Calculated properties

BLYP run on hexagonal V3AlC2 (#194) finished: density of electronic states g(E) within roughly 0.4 eV on either side of the Fermi level = 0.503 states/eV per atom
GGA-PBE run on L10 PtFe (remark: not the ground state) finished: density of electronic states g(E) within roughly 0.4 eV on either side of the Fermi level = 1.026 states/eV per atom, maximum local spin moment = 2.881 Bohr magnetons [experiment: ordered moment = 2.8 μB (for Fe, by neutron diffraction, on a bulk sample)]
r2SCAN meta-GGA run on monoclinic CrTiCO (#8), in the unit cell of CrTiCN finished: density of electronic states g(E) within roughly 0.4 eV on either side of the Fermi level = 0.487 states/eV per atom, degree of spin polarisation around E_F = 11.49 %, maximum local spin moment = 2.039 Bohr magnetons
GGA-PBE run on L10 PtCo (#123) (remark: not the ground state) finished: density of electronic states g(E) within roughly 0.4 eV on either side of the Fermi level = 1.466 states/eV per atom, maximum local spin moment = 1.556 Bohr magnetons [experiment: ordered moment = 1.7 μB (for Co, on a powder)]
GGA-PBE run on Hf3Cr3CN5 (P3m1) finished: density of electronic states g(E) within roughly 0.4 eV on either side of the Fermi level = 0.375 states/eV per atom, degree of spin polarisation around E_F = 14.37 %, maximum local spin moment = 2.606 Bohr magnetons
GGA-PBEsol run on Hf2WMo3N6 (P3m1), at 1.5 GPa finished: density of electronic states g(E) within roughly 0.4 eV on either side of the Fermi level = 0.386 states/eV per atom
GGA-PBEsol run on rhombohedral Ta2Ru2Ni3Si8 (#160) finished: density of electronic states g(E) within roughly 0.4 eV on either side of the Fermi level = 0.464 states/eV per atom
MS2 run on trigonal Ti3Mo3C2N4 (#156) finished: density of electronic states g(E) within roughly 0.4 eV on either side of the Fermi level = 0.397 states/eV per atom